Calculated properties

Calculations on tetragonal As1 Cu1 In2 Te2(001) surface in I4̄m2 with DD-RSH-CAM, as a correction to r2SCAN+rVV10 yield a DD-RSH-CAM ionization potential of 5.13 eV and a depth of the DD-RSH-CAM conduction band minimum below the vacuum level of 4.12 eV.
With DD-RSH-CAM with spin-orbit coupling, we obtain for tetragonal Ba1 Li2 Te2 in I4/mmm a calculated DD-RSH-CAM minimum direct gap minus fundamental gap of 0.00 eV.
Calculations on tetragonal Fe1 Ir3 in I4/mmm with r2SCAN meta-GGA yield a bulk modulus of 313 GPa.
With r2SCAN+rVV10, we obtain for triclinic Hf7 O16 Ti1 in P1 an atomic volume of 10.9 Å³/atom.
With r2SCAN+rVV10, we obtain for trigonal F6 Li1 Rb1 Sn1(101̄0) surface in P3̄1c a semilocal EA of 2.58 eV and a semilocal ionization energy of 9.12 eV.
With band alignment in G0W0 (on r2SCAN's bands), we obtain for orthorhombic Mg1 O2 Zn1(010) surface in Pmc2₁ an IP (G0W0) of 8.31 eV and an EA (G0W0, most stable surface) of 3.56 eV.
Calculations on ZnAl2GeN4 in Pmn21 with r2SCAN meta-GGA yield a calculated bandgap energy of 3.54 eV.
With DD-RSH-CAM, we obtain for orthorhombic lithium magnesium nitride a calculated bandgap energy of 4.27 eV. As measured, LiMgN (alloy, Fm-3m) has a band gap of 3.3 eV.